[DFT-PBE] zirconium titanium sulfide (ZrTiS4) (Cmmm, no. 65): volume = 21.6 Å³/atom
[DFT-r2SCAN] vanadium bismuth antimonide (V3BiSb) (R-3m, no. 166), -0.5% biaxial strain in the (0001) plane: volume = 18.1 Å³/atom
[PBE+D3(BJ)] matlockite-type BaFI (P4/nmm, no. 129), -1.5% uniaxial strain along [110] (remark: doubtful: it relaxed to a cell whose proportions differ from the given one's by over 8%): volume = 28.7 Å³/atom; vs lab value: unstrained BaFI (P4/nmm): volume = 28.74 Å³/atom (diffraction)
[GFN1-xTB (tight binding)] Ga5P2As2Sb (Cm, no. 8), -3% biaxial strain in the (001) plane: volume = 23.4 Å³/atom
[DFT-PBE] Sn2Ge3Te5 (C2/m, no. 12): volume = 29.2 Å³/atom
[MACE-MPA-0 (machine-learned potential)] intermetallic CaSm (R-3m, no. 166): volume = 36.6 Å³/atom
[DFT-PBEsol] AgCuAl3 (Cm), +2.4% uniaxial strain along [100]: volume = 15.1 Å³/atom
[DFT (LDA)] potassium bismuth sulfide (KBiS2) (R-3m, no. 166): volume = 25.6 Å³/atom; vs lab value: volume = 27.18 Å³/atom (293 K, diffraction)
[DFT-r2SCAN] intermetallic AgCu4 (C2/m, no. 12), +1% biaxial strain in the (100) plane: volume = 12.8 Å³/atom
[DFT-PBEsol] lithium lead oxide (Li8PbO6) (R-3, no. 148): volume = 9.2 Å³/atom; vs lab value: volume = 9.24 Å³/atom (diffraction)
[PET-MAD-S 1.6 (machine-learned potential)] Ga2NAs (P3m1, no. 156): volume = 16.6 Å³/atom
[DFT-r2SCAN] hafnium rhenium silicide (HfReSi) (P-62m, no. 189): volume = 15.7 Å³/atom
[DFT-PBE] tantalum vanadium oxide (Ta3VO10) (Pm, no. 6), -2% uniaxial strain along [010]: volume = 13.6 Å³/atom
[DFT-PBE] ScInN2 (Cm), -2.25% uniaxial strain along [010]: volume = 12.1 Å³/atom
[PET-OMat-S+D3(BJ) (machine-learned potential)] osmium selenide (OsSe2) (Pnnm, no. 58): volume = 18.5 Å³/atom; vs lab value: OsSe2 (Pa-3): volume = 17.52 Å³/atom (diffraction)
[DFT-PBE] beta-quartz SiO2: volume = 14.0 Å³/atom; vs lab value: volume = 13.23 Å³/atom (diffraction)
[PBE+D3(BJ)] NbPtS4 (P2/m), at 1 GPa: volume = 18.3 Å³/atom
[PET-OMat-S (machine-learned potential)] intermetallic IrRh (Pmm2, no. 25): volume = 14.3 Å³/atom
[DFT-PBEsol] ZrSiC2 (P63mc, no. 186): volume = 13.2 Å³/atom
[PBE+D3(BJ)] Ga2TeSe (P3m1, no. 156): volume = 27.1 Å³/atom
[rev-vdW-DF2] ZnGeO3 (R3m): volume = 11.9 Å³/atom
[GFN1-xTB (tight binding)] beta-Si3N4 (P63/m): volume = 11.3 Å³/atom; vs lab value: volume = 10.40 Å³/atom (295 K, diffraction)
[r2SCAN+rVV10] calcium magnesium chloride (CaMgCl4) (C2/m, no. 12), C2/m order with 67% unlike pairs: volume = 24.8 Å³/atom
[PBE+U] lanthanum iron oxide (LaFeO3) (Pm-3m, no. 221) (remark: doubtful): volume = 12.3 Å³/atom; vs lab value: LaFeO3 (Pnma): volume = 12.10 Å³/atom (50 K, diffraction)